Computed values

RuIrCo intermetallic (P3m1) (uniaxially strained by +2% along [112̄0]) was studied in AM05, where its magnetic moment equals 0.00 μB/atom.
Within LDA, sodium manganese oxide (NaMnO₂) (P1̄) (-1.2% isotropic strain within the (001) plane) is found to have a magnetic moment of 0.00 μB/atom.
Within r2SCANh, scandium indium aluminum oxide (Sc₂InAlO₆) (R3) (lattice fixed to that of Sc₂GaAlO₆) is found to have a calculated band gap of 5.76 eV.
ScAlO3 perovskite (Pnma) (+1.5% biaxial strain in the (010) plane) was studied in PET-OMat-S (machine-learned potential), where its energy relative to the unstrained cell equals 5.074 meV/atom and its mean in-plane stress, positive in tension equals 5.526 GPa.
Within r2SCAN, Ba₃SeSi (P3m1) is found to have a volume of 39.2 Å³/atom.
potassium chromium oxide (K₂Cr₄O₉) (P4₂/m) was studied in PBE+U, where its lattice constant a equals 5.780 Å and its lattice constant c equals 14.44 Å.
Within HSE06@PBE, ordered GaTe₀.₅Se₀.₅ (R3m) (-1.2% isotropic strain within the (0001) plane) is found to have a calculated smallest direct gap of 1.295 eV. As measured, GaTe0.5Se0.5 (alloy, monoclinic, C2/m) has a band gap of 1.8 eV (nanostructure, photoluminescence).
BrClInTl (P4mm) was studied in MACE-MPA-0 (machine-learned potential) (remark: without LO-TO splitting), where its highest zone-center phonon equals 123 cm-1.